Computed values

Crystal  Symmetry  Case  Theory  Atomic volume [Å³/atom]  observed
Si1 Ti3  No. 139  -  PET-OMat-S (machine-learned potential)  15.7  -
InB4N3P2  Cm  -  GFN1-xTB (tight binding)  10.2  -
Cd1 Sb2  No. 98  (110) in-plane biaxial strain of +0.75%  LDA  30.3  -
Cu2Al2SeS3  C2  +1% uniaxial strain along [010]  r2SCAN  19.2  -
Al5 As2 N2 P1  No. 160  -  PET-OMAD-S+D3(BJ) (machine-learned potential)  16.4  -
ordered Sr0.5Ca0.5F2  No. 141  -  HSE06  15.0  -
C2 Mg1  No. 136  (110) in-plane biaxial strain of -0.8%  MACE-MPA-0 (machine-learned potential)  12.6  -
Al2 As2 Ga1 Sb1  No. 119  uniaxial strain ∥ [100]: +1.5%  PET-OMat-S (machine-learned potential)  26.0  -
MnCoAl4  P4/mmm  -  HSE06  12.9  -
CaBr2  Fm-3m  -  PET-MAD-S 1.6+D3(BJ) (machine-learned potential)  29.6  CaBr2 (Pnnm): volume = 32.74 Å³/atom (diffraction)
Sr2Ru2NiIrAs4  C222  -3.6% biaxial strain in the (010) plane  HISS  18.7  -
Ca2 In1 Sn1  No. 123  -  PET-OMat-S (machine-learned potential)  28.3  -
Cl2 Se1 Zn2  No. 12  -  r2SCAN+rVV10  20.2  -
Tl2LiIrCl6  I4/m  -  PBEsol  23.0  -
Pd2InGaSn2  P-4m2  -  PBEsol  20.8  -
SnSi7  R3  -  PBEsol  19.3  -